First-principles data

AM05 predicts that intermetallic ReNi5 in Cmmm has a density of states within about 0.2 eV of the Fermi energy of 1.023 states/eV per atom.
rigid-ion Morse (force field) gives the calcium aluminum oxide CaAl2O4 in P21/m (+2.4% uniaxial strain along [100]) a volume of 10 Å^3/atom. Experiment gives unstrained CaAl2O4 (P21/c) a volume of 12.76 Å³/atom (diffraction).
SevenNet-l3i5+D3(BJ) (machine-learned potential) predicts that CaZr2TeO8 in Cmmm (+3% biaxial strain in the (001) plane, other dimensions held) has a strain energy per atom of 25.36 meV atom⁻¹ and a ⟨σ∥⟩ (tension positive) of 9.676 GPa.
r²SCAN gives BaIrRhC2 in I-4m2 a volume of 16 Å^3/atom.
PBEsol+SOC predicts that intermetallic GdFe2 in F-43m has a net magnetization of 1.0 μB/atom. In the lab, GdFe2 (Fd-3m) shows a saturation moment per atom of 1.309 μB (polycrystal, 5 K, SQUID magnetometry).
vdW-DF3-opt1 gives CsRbHCl in R3m a theoretical Eg of 3.1 eV.
LDA gives SrTaO3 in P4/mbm an incompressibility of 198 GPa.
HSE gives AlB4N5 in I-4m2 a theoretical direct gap Eg,dir of 5.065 eV.
r2SCAN+D3(BJ) gives the francium lutetium telluride FrLuTe2 in P63/mmc a volume of 38 Å^3/atom.
r²SCAN gives intermetallic Au2NaAg5 in Cmmm a density of states within about 0.4 eV of the Fermi energy of 0.254 states/eV per atom, a Voigt–Reuss–Hill shear modulus of 27.72 GPa, an isotropic Young's modulus in the Voigt–Reuss–Hill (VRH) scheme of 75.58 GPa, a highest Gamma-point phonon wavenumber of the calculated cell of 225.7 1/cm, an isotropic Poisson ratio (VRH) of 0.363 and a longitudinal wave velocity of the polycrystalline aggregate of 3.391 km/s.
GGA-PBEsol gives the cesium lead bismuth bromide CsPbBiBr6 in P312 a conduction-band effective mass of 0.63 m₀.
PET-OMat-S (machine-learned potential) gives ZrV2CN2 in Imm2 a volume of 10 Å^3/atom.
GGA-PBEsol gives GeSi6C in R3m (+1.6% uniaxial strain along [1-100]) (remark: without LO-TO splitting) an ω_max(Γ) of 733 1/cm.
HSE predicts that the potassium copper aluminum selenide KCuAl2Se4 in I-4 has a theoretical density of 3.816 g/cm³, an average nearest-neighbor distance ⟨dNN⟩ of 2.500 Å, a unit-cell parameter a of 6.412 Å, a length of lattice vector c of 10.00 Å and an average of the 4 shortest interatomic distances from the K site of 3.038 Å.
r2SCAN+D3(BJ) predicts that ZrSHCl in R3m has an E_f of -1.6 eV atom⁻¹.
WC predicts that the lanthanum nickel germanide LaNi2Ge in R-3m (remark: doubtful: the average over energy may be far from the value at the Fermi level itself, and can even change the other way) has a density of states within about 0.2 eV of the Fermi energy of 0.750 states/eV per atom.
HSE gives Cs2Li2ThO4 in C2/m (on the lattice of Rb2Li2ThO4) a theoretical Eg of 4.1 eV.
HSE gives Sr3La3P3TeSe2 in Cm a theoretical Eg of 1.6 eV.
GGA-PBEsol gives SrCaB4C4 in I422 a volume of 11 Å^3/atom.
r²SCAN predicts that SrHOBr in P63mc (on the lattice of SrHOCl) (remark: without LO-TO splitting) has an ω_max(Γ) of 3771 1/cm.
SevenNet-l3i5 (machine-learned potential) gives Cd3Mg2SSe4 in R3m a lowest q = 0 optical phonon frequency ν_opt (minus sign if imaginary) of 27.85 1/cm.
r²SCAN predicts that intermetallic AgCu5 in R32 (on the lattice of RhCu5) has a density of states within about 0.2 eV of the Fermi energy of 0.306 states/eV per atom, a ħω_p (directional average) of 8.406 eV, an ωp (basal plane) of 8.637 eV, a Drude ħω_p (c-axis component) of 7.922 eV, a ⟨ρλ⟩ (orientational average) of 7.416 10⁻¹⁶ Ω m² and a resistivity–mean free path product in the basal plane of 6.971 10⁻¹⁶ Ω m².
WC gives intermetallic ScAu4Sn in P6/mmm (on the lattice of YAu4Sn) a theoretical Eg of 0.0 eV.
GGA-PBEsol gives the sodium lithium actinium phosphide NaLi2AcP2 in P-3m1 (-3% biaxial strain in the (0001) plane) a volume of 19 Å^3/atom.
GGA-PBEsol predicts that K2Li4LaAcAs4 in C2/m has a lowest q = 0 optical phonon frequency ν_opt (minus sign if imaginary) of 67.03 1/cm.
r²SCAN predicts that the lutetium sodium gallium sulfide LuNa2GaS4 in I-4 has a theoretical Eg of 3.5 eV.
PET-OMat-S (machine-learned potential) gives the barium zirconium fluoride BaZrF6 in Cmme (+3% biaxial strain in the (001) plane, other dimensions held) a strain energy per atom of 13.64 meV atom⁻¹ and a ⟨σ∥⟩ (tension positive) of 4.322 GPa.
vdW-DF-cx predicts that Mg2Zn3S4Se in I-4m2 (remark: doubtful: it includes the strain energy of another functional's geometry) has an E_f of -1.1 eV atom⁻¹.
PBEsol+D3 gives the magnesium aluminum telluride MgAl2Te4 in R-3m an E_f of -0.5 eV atom⁻¹.
MACE-MPA-0 (machine-learned potential) gives NaLi2Ac3Sb3H3 in R3 an incompressibility of 63 GPa.
r2SCAN+D3(BJ)-ATM gives the strontium ruthenium hydride Sr2RuH6 in Fm-3m (+2% biaxial strain in the (001) plane) a strain energy per atom of 3.634 meV atom⁻¹ and a ⟨σ∥⟩ (tension positive) of 2.363 GPa.
PET-MAD-S 1.6 (machine-learned potential) predicts that Sr2BN2H in R-3m has a lowest q = 0 optical phonon frequency ν_opt (minus sign if imaginary) of 50.24 1/cm.